rock-salt cadmium telluride [Fm-3m], biaxial ε_∥ = +0.75%, (111) plane by LAK -> cell volume per atom 30.6 Å3/atom; vs observed: unstrained CdTe (F-43m): volume 34.01 Å³/atom (diffraction)
Sr2PdH4 [I4/mmm] by SCAN+rVV10 -> cell volume per atom 14.7 Å3/atom
hexagonal EuNi5 [P6/mmm] by PBEsol -> cell volume per atom 13.3 Å3/atom; vs observed: volume 13.73 Å³/atom (diffraction)
tetragonal Ni5GeSi [P4/mmm], biaxial ε_∥ = +1%, (110) plane by PBEsol -> cell volume per atom 11.5 Å3/atom
cubic manganese monosilicide [Pm-3m] by r2SCAN-L -> cell volume per atom 10.7 Å3/atom; vs observed: MnSi (P213): volume 11.82 Å³/atom (diffraction)
tetragonal PtCo3Al4 [P4/mmm], uniaxial strain ∥ [110]: +1.5% by r2SCAN -> cell volume per atom 12.1 Å3/atom
Mg2LaTaO6 [R-3], at 10 GPa by PET-MAD-S 1.6 (machine-learned potential) -> cell volume per atom 12.1 Å3/atom
rhombohedral Cu7S5SeTe [R3m], under an applied pressure of 3 GPa by r2SCAN -> cell volume per atom 17.9 Å3/atom
orthorhombic Sc2IrCoGa4 [Amm2], biaxial ε_∥ = -2%, (001) plane by r2SCAN -> cell volume per atom 15.7 Å3/atom
monoclinic AuAgC4N4 [P2/c] by PBEsol -> cell volume per atom 19.6 Å3/atom
trigonal Ga2Al2PAs3 [P3m1] by GFN1-xTB (tight binding) -> cell volume per atom 22.6 Å3/atom
Ba2OsP2 [I4/mmm], at 3 GPa by PBEsol -> cell volume per atom 27.2 Å3/atom
cubic Ba2FePbO6 [Fm-3m], under an applied pressure of 3 GPa by TM (remark: not the ground state) -> cell volume per atom 13.7 Å3/atom
orthorhombic Ir2Pb [Pnma] by N12 -> cell volume per atom 17.0 Å3/atom
monoclinic Zr3HfSe2Te6 [P2/m] by r2SCAN+rVV10 -> cell volume per atom 30.0 Å3/atom
hcp argon by LDA -> cell volume per atom 29.8 Å3/atom